Calculated properties

r2SCAN gives ZrCs₂Br₃I₃ (space group No. 160) (+1% (0001) biaxial strain) a strain normal to the (0001) plane of -0.548 %.
LDA predicts that rock-salt zirconium nitride has a volume of 11.6 Å³ per atom. When it is measured, the volume is 11.99 Å³/atom (diffraction).
TPSS predicts that HfSi₇C₈ (space group No. 6) (remark: doubtful) has a hole mass (harmonic mean over directions) of 1.389 m_e.
r2SCAN gives Ti₂ZrBa₃O₉ (space group No. 35) a formation energy of -3.52 eV per atom.
PBEsol predicts that ordered Cd₀.₅Zn₀.₅S (space group No. 156) has a shear modulus (Hill average) of 23.46 GPa, a Young's modulus (Hill average) of 63.12 GPa, an elastic constant C11 of 96.64 GPa, an elastic constant C12 of 52.36 GPa and an elastic constant C13 of 47.18 GPa.
MACE-MPA-0 (machine-learned potential) predicts that TaNbMo2Al12 (space group Pmmm) has a volume of 15.0 Å³ per atom.
PBEsol gives ordered InP₀.₄As₀.₆ (space group No. 160) a formation energy of -0.19 eV per atom.
LDA gives ordered Si₀.₅Ge₀.₁₂₅Sn₀.₃₇₅ (space group No. 3) a transverse speed of sound in a polycrystal of 3.092 km/s and an elastic Debye temperature of 352.1 K.
r2SCAN predicts that Ruddlesden-Popper Sr2ZrO4 (space group I4/mmm) (-0.5% uniaxial strain along [110]) has a volume of 15.5 Å³ per atom.
PBE predicts that Sn₂Cu₃Ag₃ (space group No. 6) has a lattice constant a of 4.944 Å, a lattice constant b of 4.498 Å, a lattice constant c of 6.180 Å, a density of 9.085 g/cm³, a mean distance to the nearest neighbour of 2.733 Å and a β of the conventional cell of 91.44 °.
PET-OMat-S (machine-learned potential) predicts that Sr2CaMoO6 (space group Fm-3m) (at 3 GPa) (remark: without LO-TO splitting) has a highest zone-center phonon frequency of 827 cm⁻¹.
MACE-MPA-0 (machine-learned potential) gives ordered Hf₀.₂₅Zr₀.₇₅O₂ (space group No. 115) a volume of 11.6 Å³ per atom.
MACE-MPA-0 (machine-learned potential) gives Co4Al3Fe (space group P4/mmm) a lowest optical phonon at the zone centre (negative if imaginary) of 166.2 cm⁻¹.
r2SCAN predicts that a 2D form of CdSeMoO₆ (under an in-plane biaxial strain of -3%) has an energy relative to the unstrained cell of 13.16 meV/atom and a mean in-plane stress, positive in tension of -4.635 N/m.
PBE gives tetragonal WSi2 (space group I4/mmm) (-2.25% uniaxial strain along [100]) (remark: doubtful: differences from other cells or methods may come from unequal k-meshes, smearings or other settings; without LO-TO splitting) a highest zone-center phonon frequency of 431 cm⁻¹. Measurements on WSi2 (I4/mmm) find a highest zone-centre phonon of 450 cm⁻¹ (film, Raman scattering).
PBE predicts that VSi₂ (vanadium disilicide) (space group No. 139) (remark: doubtful: differences from other cells or methods may come from unequal k-meshes, smearings or other settings) has a lowest optical phonon at the zone centre (negative if imaginary) of 292.7 cm⁻¹.